Crystal	Space group	Method	Remark	Total magnetic moment per atom [μ_B/atom]	measured
rhombohedral Pt$_3$InAs$_5$	#160	r²SCAN+rVV10	-	0.00	-
Fe6Ir2GaGe3	I-4m2	r2SCAN meta-GGA	-	0.00	-
TiFeCoSi	F-43m	r2SCAN meta-GGA	-	0.00	saturation moment per atom 0.3108 μB (magnetometry)
Co2Fe6VO8(PO4)3	C2	r²SCAN+U	-	0.00	-
Bi2O3	Ia-3	r²SCAN+rVV10	-	0.00	-
orthorhombic CuC$_5$	#65	r²SCAN+rVV10	-	0.00	-
hexagonal Zr$_7$B$_3$	#187	r2SCAN meta-GGA	-	0.00	-
triclinic NH$_4$Mo$_2$F$_{13}$	#1	r²SCAN+rVV10	-	0.00	-
orthorhombic SrAu$_4$S$_3$	#62	r2SCAN meta-GGA	-	0.00	-
trigonal MnSnS$_2$	#164	r²SCAN+rVV10	-	0.00	-
orthorhombic Ta$_3$Bi$_5$	#66	r²SCAN+rVV10	-	0.00	-
Ni3SiO5	R-3m	r²SCAN+U	-	0.00	-
In5BiSe	Pm	r²SCAN+rVV10	-	0.00	-
InSbO3	R-3	r²SCAN+rVV10	-	0.00	-
orthorhombic In$_4$Ga$_3$P$_3$Se$_6$	#22	r²SCAN+rVV10	-	0.00	-
tetragonal Cu$_2$Mn$_4$WTe$_8$	#111	r²SCAN+rVV10	-	0.00	-
monoclinic V$_3$BC$_2$	#12	r2SCAN meta-GGA	-	0.00	-
tetragonal Zr$_3$Al$_2$	#136	r2SCAN meta-GGA	the magnetic order is undecided	0.05	-
monoclinic Na$_3$MoN$_3$	#12	SCAN	-	0.00	-
trigonal Ga$_2$IrO$_6$	#150	r2SCAN meta-GGA	-	0.00	-
trigonal Sn$_4$C	#164	r2SCAN meta-GGA	-	0.00	-
orthorhombic CoBrCl	#24	r²SCAN+U	-	0.00	-
NiZrSnO6	Pca21	r²SCAN+U+rVV10	-	0.00	-
Tl2SnGeTe4	I-42m	r2SCAN meta-GGA	-	0.00	-
monoclinic In$_2$IrO$_5$	#14	r2SCAN meta-GGA	the magnetic order is undecided	0.12	-
Ca3Co5AlSi6	Pmm2	r2SCAN meta-GGA	the magnetic order is undecided	0.02	-
orthorhombic ZnGa$_2$TiO$_6$	#24	r2SCAN meta-GGA	-	0.00	-
orthorhombic Ca$_3$IrO$_5$	#51	r²SCAN+rVV10	-	0.00	-
orthorhombic RuOs$_3$O$_8$	#71	r2SCAN meta-GGA	-	0.01	-
monoclinic GaAlTeSe$_2$	#9	rev-vdW-DF2	-	0.00	-
orthorhombic MgOs$_2$O$_6$	#60	r2SCAN meta-GGA	-	0.00	-
HfP2Se7	C2/c	r²SCAN+rVV10	-	0.00	-